{"formula": "ZrSc4N5", "sg": "I4/m, no. 87", "case": "biaxially strained by +0.5% in the (100) plane", "xc": "r2SCAN meta-GGA", "c-axis length [Å]": 4.533, "crystallographic density D_x [g/cc]": 4.893, "mean nearest-neighbor separation [Å]": 2.246, "smallest first-neighbour distance of nitrogen [Å]": 2.241, "largest N–ligand distance in the first coordination shell [Å]": 2.278, "strain along the (100) plane normal [%]": -0.239}
{"formula": "powellite (MoCaO4)", "case": "biaxially strained by +0.8% in the (100) plane", "expt.": "unstrained MoCaO4 (H0_4, I41/a): a = 5.24, c = 11.46 Å; unstrained MoCaO4 (powellite, I41/a): density 4.26 g/cm³", "xc": "HSE06 hybrid DFT", "c-axis length [Å]": 11.56, "crystallographic density D_x [g/cc]": 4.168, "mean nearest-neighbor separation [Å]": 1.883, "smallest first-neighbour distance of calcium [Å]": 2.473, "largest Ca–ligand distance in the first coordination shell [Å]": 2.498, "strain along the (100) plane normal [%]": -0.596}
{"formula": "KBrF2", "sg": "R-3m, no. 166", "xc": "HSE06 hybrid DFT", "remark": "doubtful: two programs disagree under PBEsol", "c-axis length [Å]": 18.28}
{"formula": "Hf6CN2", "sg": "P-31m, no. 162", "case": "biaxially strained by -1% in the (10-10) plane", "xc": "r2SCAN meta-GGA", "c-axis length [Å]": 5.159, "crystallographic density D_x [g/cc]": 13.19, "mean nearest-neighbor separation [Å]": 2.240, "smallest first-neighbour distance of carbon [Å]": 2.246, "largest C–ligand distance in the first coordination shell [Å]": 2.269, "strain along the (10-10) plane normal [%]": 0.466}
{"formula": "Ga2B2As3Sb", "sg": "P3m1", "case": "+1% biaxial strain in the (10-10) plane", "xc": "r2SCAN meta-GGA", "c-axis length [Å]": 12.84, "crystallographic density D_x [g/cc]": 5.384, "mean nearest-neighbor separation [Å]": 2.251, "smallest first-neighbour distance of antimony [Å]": 2.517, "largest Sb–ligand distance in the first coordination shell [Å]": 2.639, "strain along the (10-10) plane normal [%]": -0.660}
{"formula": "C9H9ClO3", "sg": "P21, no. 4", "case": "under 2 GPa pressure", "expt.": "C9H9ClO3 (P21): a = 6.377, b = 6.972, c = 10.514 Å (122 K, on the paper's own axes)", "xc": "r2SCAN+D3(BJ)", "remark": "doubtful: two programs disagree under rVV10", "c-axis length [Å]": 10.32}
{"formula": "NiPt2Fe", "sg": "P4/mmm, no. 123", "case": "under uniaxial strain of +1% in the [100] direction", "expt.": "unstrained NiPt2Fe (ferronickelplatinum, P4/mmm): a = 3.871, c = 3.635 Å, density 15.39 g/cm³ (calculated from X-ray cell)", "xc": "DFT (PBEsol)", "c-axis length [Å]": 3.620, "crystallographic density D_x [g/cc]": 15.85, "mean nearest-neighbor separation [Å]": 2.623, "smallest first-neighbour distance of iron [Å]": 2.623, "largest Fe–ligand distance in the first coordination shell [Å]": 2.703, "average transverse strain [%]": -0.359}
{"formula": "AlSc2", "sg": "P63/mmc, no. 194", "case": "biaxially strained by +0.5% in the (10-10) plane", "expt.": "unstrained AlSc2 (Ni2In type, P63/mmc): a = 4.888, c = 6.166 Å (powder, X-ray diffraction)", "xc": "r2SCAN meta-GGA", "c-axis length [Å]": 6.199, "crystallographic density D_x [g/cc]": 3.017, "mean nearest-neighbor separation [Å]": 2.914, "smallest first-neighbour distance of aluminum [Å]": 2.822, "largest Al–ligand distance in the first coordination shell [Å]": 3.233, "strain along the (10-10) plane normal [%]": -0.316}
{"formula": "GaAg2Ca3", "sg": "P4/mmm, no. 123", "case": "biaxially strained by +2% in the (100) plane", "xc": "r2SCAN meta-GGA", "c-axis length [Å]": 11.59, "crystallographic density D_x [g/cc]": 4.406, "mean nearest-neighbor separation [Å]": 3.209, "smallest first-neighbour distance of silver [Å]": 3.221, "largest Ag–ligand distance in the first coordination shell [Å]": 3.224, "strain along the (100) plane normal [%]": -1.101}
{"formula": "CrF6", "sg": "R-3", "case": "+1.5% biaxial strain in the (11-20) plane", "xc": "r2SCAN+rVV10", "remark": "doubtful: two programs disagree under rev-vdW-DF2", "c-axis length [Å]": 13.07}
{"formula": "ordered CdSe0.5Te0.5", "sg": "P4/nmm, no. 129", "case": "under uniaxial strain of +1.5% in the [100] direction", "xc": "r2SCAN meta-GGA", "c-axis length [Å]": 11.77, "crystallographic density D_x [g/cc]": 6.921, "mean nearest-neighbor separation [Å]": 2.827, "smallest first-neighbour distance of cadmium [Å]": 2.756, "largest Cd–ligand distance in the first coordination shell [Å]": 3.199, "average transverse strain [%]": -0.491}
{"formula": "C4H7I2NS2", "sg": "Cc, no. 9", "case": "under uniaxial strain of +2.4% in the [010] direction", "expt.": "C4H7I2NS2 (Cc): a = 16.121, b = 5.95, c = 13.105 Å (293 K, X-ray diffraction, on the paper's own axes)", "xc": "r2SCAN meta-GGA", "remark": "doubtful: two programs disagree under PBEsol", "c-axis length [Å]": 12.84}
{"formula": "Fe4BaO7", "sg": "P63/m, no. 176", "case": "under uniaxial strain of +1.5% in the [1-100] direction", "expt.": "unstrained Fe4BaO7 (P63/m): a = 5.16, c = 13.811 Å (diffraction)", "xc": "HSE06 hybrid DFT", "remark": "not the ground state", "c-axis length [Å]": 13.79, "crystallographic density D_x [g/cc]": 4.840, "mean nearest-neighbor separation [Å]": 1.980, "smallest first-neighbour distance of iron [Å]": 1.869, "largest Fe–ligand distance in the first coordination shell [Å]": 2.085, "average transverse strain [%]": -0.496}
{"formula": "ordered Rb0.5Na2.5As", "sg": "P3m1, no. 156", "xc": "DFT (PBEsol)", "remark": "doubtful", "c-axis length [Å]": 10.09}
{"formula": "BaZnO2", "sg": "P3121", "case": "-2.4% biaxial strain in the (10-10) plane", "expt.": "unstrained BaZnO2 (hexagonal, distorted low-quartz type, P3121): c = 6.707 Å", "xc": "HSE06 hybrid DFT", "c-axis length [Å]": 6.570, "crystallographic density D_x [g/cc]": 5.912, "mean nearest-neighbor separation [Å]": 2.098, "smallest first-neighbour distance of zinc [Å]": 1.918, "largest Zn–ligand distance in the first coordination shell [Å]": 2.030, "strain along the (10-10) plane normal [%]": 2.497}
{"formula": "Sb8S9", "sg": "R-3m, no. 166", "case": "under uniaxial strain of -0.8% in the [1-100] direction", "xc": "r2SCAN+D3(BJ)", "c-axis length [Å]": 96.43, "crystallographic density D_x [g/cc]": 4.910, "mean nearest-neighbor separation [Å]": 2.714, "smallest first-neighbour distance of sulfur [Å]": 2.645, "largest S–ligand distance in the first coordination shell [Å]": 2.894, "average transverse strain [%]": 0.328}